r2SCAN predicts that Al2As2GaP (space group P3m1) (at p = 2 GPa) has a computed bandgap of 1.55 eV.
evGW@r²SCAN gives B3 magnesium telluride (+2% [001] uniaxial strain, lateral dimensions fixed) a computed bandgap of 4.30 eV. When unstrained MgTe (F-43m) is measured, the band gap is 3.6 eV.
r2SCAN predicts that cubic magnesium germanide has a lattice parameter along the a axis of 6.355 Å, a crystallographic density D_x of 3.137 g cm⁻³ and an average nearest-neighbour interatomic distance of 2.752 Å. In experiments on it, a = 6.38 Å (300 K) and the density is 3.09 g/cm³ (cubic).
PBEsol predicts that W3Ta (space group Ama2) (remark: doubtful) has a density of states N(E) averaged over approximately E_F ± 0.2 eV of 0.654 states/eV per atom.
LDA gives BeBr2I2Zn (space group C2) a hole effective mass m_h* harmonically averaged over directions of 1.587 m0.
PET-OMat-S (machine-learned potential) gives Cu3Ni2Zr (space group P6/mmm) (remark: without LO-TO splitting) a maximum zone-center phonon frequency (no LO-TO splitting) of 354 cm⁻¹.
MACE-MPA-0 (machine-learned potential) predicts that CdCs2S2 (space group Ibam) ((010)-plane biaxial strain: +0.8%) has a volume per atom of 36.5 Å^3/atom.
r2SCAN predicts that lithium tellurite (space group P321) has a crystallographic density D_x of 4.073 g cm⁻³, an average nearest-neighbour interatomic distance of 1.962 Å, a lattice parameter along the a axis of 5.291 Å, a unit-cell parameter c of 6.373 Å and an average Li-site bond length (6 nearest neighbors) of 2.398 Å.